Computed values

Compound & Space group & Case & experimental value & Functional & Result \\
\hline
SrCu$_{4}$Sb$_{2}$ & P4$_{2}$/mnm & - & - & r²SCAN & electrons per atom (filled shells, Cu 3d) 9.8; band centre from the Fermi level (filled shells, Cu 3d) -3.11 eV; electrons per atom (filled shells, Sb 5s) 1.7; band centre from the Fermi level (filled shells, Sb 5s) -9.83 eV; electrons per atom (filled shells, Sb 5p) 4.3; band centre from the Fermi level (filled shells, Sb 5p) -3.15 eV \\
Ca$_{2}$Y$_{2}$In$_{3}$ & R$\bar{3}$m & - & - & r²SCAN & electrons per atom (filled shells, Y 4d) 2.0; band centre from the Fermi level (filled shells, Y 4d) -1.87 eV; electrons per atom (filled shells, In 5s) 1.3; band centre from the Fermi level (filled shells, In 5s) -5.59 eV; electrons per atom (filled shells, In 5p) 2.7; band centre from the Fermi level (filled shells, In 5p) -1.66 eV \\
K2GeSeS2 & P-1 & - & - & r2SCAN+rVV10 & calculated least direct gap 2.54 eV \\
C$_{5}$H$_{10}$CuO$_{6}$ & P2$_{1}$ & - & - & HSE & sizes of the largest moments within atomic spheres (Cu) 0.77 μB \\
La2YP3 & I4/mmm & - & - & r2SCAN+rVV10 & nearest neighbours (Y–P) 2.88 Å; nearest neighbours (La–P) 2.93 Å \\
TcBr$_{4}$ & Pbca & - & volume 28.38 Å³/atom (157 K, diffraction) & r2SCAN+rVV10 & volume 29 Å³/atom \\
MoCr$_{2}$Rh$_{5}$ & I4/mmm & - & - & r²SCAN & unscreened plasma energy of free electrons 6.02 eV; lowest plasmon 9.58 eV; plasmonic quality −ε1/ε2 at 633 nm 0.51; sunlight absorbed by an opaque piece 26 %; daylight through a 10 nm film 12 %; width of hyperbolic range 0.00 eV \\
Sc2TaRu3 & Cmmm & - & - & r²SCAN & plasma frequency 5.24 eV; rms Fermi velocity 7.85 ×10⁵ m/s; resistivity times mean free path 14.4 ×10⁻¹⁶ Ω m²; lowest plasma frequency 4.65 eV; highest plasma frequency 5.75 eV; resistivity times mean free path along best axis 11.7 ×10⁻¹⁶ Ω m² \\
Ca$_{2}$Au$_{6}$Al$_{3}$ & R$\bar{3}$c & - & - & r²SCAN & volume 20 Å³/atom \\
Ni$_{4}$Cu$_{3}$Zn$_{2}$ & C2/m & - & - & r²SCAN & absorption of a small sphere in water (400 to 700 nm) 18 μm²/μm³; absorption of a small sphere in water (700 to 1350 nm) 4.7 μm²/μm³ \\
TeO$_{3}$ & P6$_{3}$22 & - & - & r²SCAN & mean Bader charge (Te) 3.52 e; mean Bader charge (O) -1.17 e \\
Np$_{2}$PON & P3m1 & - & - & HSE & calculated least direct gap 1.52 eV \\
LaPt$_{3}$Zn$_{2}$ & P6/mmm & - & - & r²SCAN & field gradient Vzz (La) 6.37 ×10²¹ V/m²; field gradient's asymmetry (La) 0.00; quadrupole coupling size (La) 31.7 MHz; highest NQR line (La) 6.80 MHz; field gradient Vzz (Zn) -6.66 ×10²¹ V/m²; field gradient's asymmetry (Zn) 0.00 \\
Ti6CuGa2 & P-62m & - & - & r²SCAN & mean Bader basin volume (Ti) 13.2 Å³; mean Bader basin volume (Cu) 20.9 Å³; mean Bader basin volume (Ga) 22.7 Å³ \\
ZrCoH$_{3}$ & Cmcm & - & - & r²SCAN & nearest neighbours (Co–H) 1.62 Å; nearest neighbours (Zr–H) 2.14 Å \\
W$_{2}$SeS$_{3}$ & Pm & - & - & r2SCAN shifted to the HSE06 gap+SOC & refractive index at long wavelengths 3.34; electronic permittivity 11.1; refractive index at 589 nm 4.02; birefringence at long wavelengths 0.701; birefringence at 589 nm 1.384; onset of direct absorption at 1 per μm 1.94 eV \\
Be$_{2}$SnSiAs$_{4}$ & I$\bar{4}$ & - & - & r²SCAN & hole mass (in the ab plane) 0.28 m_e; hole mass (along c) 0.36 m_e \\
LaCr2C2 & I4/mmm & - & - & r²SCAN & mean Bader charge (La) 1.49 e; mean Bader charge (Cr) 0.95 e; mean Bader charge (C) -1.70 e \\
Sr$_{2}$Au$_{3}$ZnSb$_{4}$ & P$\bar{4}$m2 & 121Sb Mössbauer effect & - & r2SCAN+rVV10 & mean isomer shift against InSb -0.54 mm/s \\
ZrNi$_{4}$Ir & F$\bar{4}$3m & - & - & r²SCAN & interband ε2 (0.5 eV) 106; interband ε2 (0.75 eV) 106; interband ε2 (1 eV) 59; interband ε2 (1.25 eV) 42; interband ε2 (1.5 eV) 33; interband ε2 (2 eV) 24 \\
Hf$_{3}$NbSn$_{2}$C$_{2}$ & P3m1 & - & - & r²SCAN & plasma frequency 4.58 eV; rms Fermi velocity 5.40 ×10⁵ m/s; resistivity times mean free path 15.1 ×10⁻¹⁶ Ω m²; lowest plasma frequency 2.98 eV; highest plasma frequency 5.19 eV; resistivity times mean free path along best axis 11.9 ×10⁻¹⁶ Ω m² \\
CsLiHfS$_{3}$ & Cmcm & - & - & r2SCAN shifted to the HSE06 gap & refractive index at long wavelengths 2.32; electronic permittivity 5.40; refractive index at 589 nm 2.50; birefringence at long wavelengths 0.214; birefringence at 589 nm 0.340; onset of direct absorption at 1 per μm 2.67 eV \\
Ba$_{2}$NbN$_{3}$ & Cmce & - & - & r²SCAN & nearest neighbours (Nb–N) 1.91 Å; nearest neighbours (Ba–N) 2.78 Å \\
Mg2ScTaO6 & R3 & - & - & r²SCAN & nearest neighbours (Ta–O) 1.93 Å; nearest neighbours (Mg–O) 2.02 Å; nearest neighbours (Sc–O) 2.03 Å \\
Sr2OsH6 & Fm-3m & - & - & r²SCAN & mean Bader charge (Sr) 1.51 e; mean Bader charge (Os) -0.01 e; mean Bader charge (H) -0.50 e \\
Rb$_{2}$Al$_{2}$Sb$_{3}$ & C2/m & - & - & r2SCAN+rVV10 & states at Fermi level with spin-orbit coupling 0.22 per eV per atom \\
CaSnGe & P3m1 & - & - & r²SCAN & interband ε2 (3 eV) 24; interband ε2 (5 eV) 7.3 \\
La$_{3}$RhAl$_{3}$Ge$_{2}$ & P$\bar{6}$2m & - & - & r²SCAN & mean Bader basin volume (La) 22.5 Å³; mean Bader basin volume (Rh) 29.9 Å³; mean Bader basin volume (Al) 15.8 Å³; mean Bader basin volume (Ge) 29.2 Å³ \\
Y$_{4}$SbAs$_{2}$P & P2/m & - & - & r2SCAN+rVV10 & energy of formation -1.7 eV/atom \\
Li2SrTiS4 & I-42m & - & - & r²SCAN & energy above hull 38 meV/atom; cohesive energy 4.42 eV/atom; density 2.67 g/cm³ \\
CsCoCl3·2H2O & Pcca & - & - & r2SCAN+U & distance to the next valence band of its spin 0.00 eV \\
NaThON & R-3m & - & - & r²SCAN & hole mass (in the ab plane) 0.80 m_e \\